formula, symmetry, system, functional, result, lab value
Li4H8O4Br3Cl, Pm, -, GGA-PBEsol, average volume per atom 11.9 A^3/atom, -
Hf1 Se4 Sn1, -, isolated sheet, MS2, WF 6.04 eV, -
zirconium titanate, P2/c, "(001) slab, 10.2 Å thick film", GGA-PBE, E_vac − E_VBM 5.90 eV, -
niobium nitride, I41md, -, r²SCAN, bulk modulus B0 331 GPa, "NbN (hexagonal epsilon-NbN, P63/mmc): bulk modulus = 360 GPa (powder, synchrotron XRD in diamond-anvil cell)"